DFT results

non-SCC DFTB (tight binding) gives low quartz (silicon dioxide) (-3% equibiaxial strain in (0001), other strain components zero) (remark: without LO-TO splitting) a top optical phonon of 1166 cm⁻¹. When unstrained SiO2 (P3221) is measured, the highest zone-centre phonon is 1157 cm⁻¹ (1.5 K, infrared reflectivity fit).
MACE-MPA-0 (machine-learned potential) predicts that Ti₃VGe₄Si₄ (Imm2) has a shear modulus (Hill average) of 55.14 GPa, a Young's modulus (Hill average) of 141.4 GPa, a Poisson's ratio (Hill average) of 0.282, a longitudinal speed of sound in a polycrystal of 5.701 km/s, a transverse speed of sound in a polycrystal of 3.141 km/s and an elastic Debye temperature of 424.6 K.